1. PdGa5 (I4/mcm): PBEsol mean atomic volume 16.9 Å3/atom [observed: volume = 17.33 Å³/atom (diffraction)]
2. antifluorite Mg2Ge (Fm-3m): RPA on RPBE's orbitals, for r2SCAN's lowest face surface energy γ (RPA) 0.69 J m⁻²
3. CuIn2AsSe2 (I-4m2): HSE06 theoretical minimum direct energy gap 0.52 eV, theoretical E_gap with SO coupling 0.43 eV
4. Fe3Al4 (I4/mmm): r2SCAN formation enthalpy -0.20 eV/atom
5. MgV2Ga4 (I4/mmm): r2SCAN shear modulus μ 61 GPa, Young modulus 153 GPa
6. Cu7Si (Fm-3m): r2SCAN+rVV10 formation enthalpy -0.04 eV/atom
7. ScAuSi (P-6m2): r2SCAN+rVV10 K0 129 GPa
8. InSb7(PO4)8 (Cm): rev-vdW-DF2 formation enthalpy -1.96 eV/atom
9. Cd5Te4Se (P3m1): r2SCANh theoretical energy gap 1.28 eV [observed: Cd5Te4Se (alloy, F-43m): band gap = 1.43 eV (photoluminescence)]
10. scheelite-type SrMoO4 (I41/a): a hybrid's calculation of manganese's light (HSE06 ΔSCF on r2SCAN+U's structure, scaled to measurement) Mn²⁺ emission energy 2.23 eV
11. Ho2Au3Al4Si2 (Cmmm): r2SCAN (remark: 4f moments left out) magnetic moment per atom 0.00 μB/atom
12. BaSrInSbO6 (F-43m): HSE06 theoretical minimum direct energy gap 2.89 eV
13. Cs2AsCl5 (I4mm), (101) face: r2SCAN+rVV10 surface energy per unit area 0.15 J m⁻²
14. gallium(III) telluride (Ga2Te3) (Cc): HSE06+D3 theoretical minimum direct energy gap 1.41 eV, theoretical E_gap with SO coupling 1.07 eV, density 5.85 g/cm³, E_hull (compound itself excluded from the hull) -9 meV atom⁻¹ [observed: Ga2Te3 (F-43m): band gap = 1.1 eV (298 K); Ga2Te3 (zinc blende, F-43m): density = 5.57 g/cm³]
15. Gd3WO6(BO3) (P63), (10-11) face: r2SCAN surface energy per unit area 1.10 J m⁻²
16. scandium carbodiimide (Sc2(CN2)3) (R-3c): HSE06 magnetic moment per atom 0.00 μB/atom
17. FeB-type thorium monosilicide: r2SCAN shear modulus μ 37 GPa, Young modulus 98 GPa
18. Ca4OF6 (P42/nmc): r2SCAN mean atomic volume 14.4 Å3/atom
19. Pb3Te2Br2 (C2/m): r2SCAN+rVV10 mean atomic volume 35.8 Å3/atom
20. Pt13B2 (P-1), gallium at an interstitial site: r2SCAN binding energy Eb of one inserted Ga atom -0.58 eV, partial atomic volume of a single added Ga atom 15.1 Å3, change in total cell magnetisation on addition of one gallium atom 0.00 μB
21. KV2Te3 (R-3m): r2SCAN+rVV10 (remark: the magnetic order is undecided) maximum magnetic moment on an individual atom 2.43 μB, saturation magnetization 0.35 T, magnitude of the spin polarization at the Fermi level 100 %, energy change from FM to the most stable non-FM ordering 2 meV per magnetic atom
22. Nb4SiC2 (Cmcm), (131) face: r2SCAN surface energy per unit area 2.27 J m⁻²
23. MgZrN2 (I41/amd): derived from a search for surface states (r2SCAN) (remark: may differ on a face or cut of like energy) fraction of the bulk semilocal band gap retained at the surface 67 %
24. Y2Sc3Rh2 (C2/m), (101) surface: PBEsol WF 3.41 eV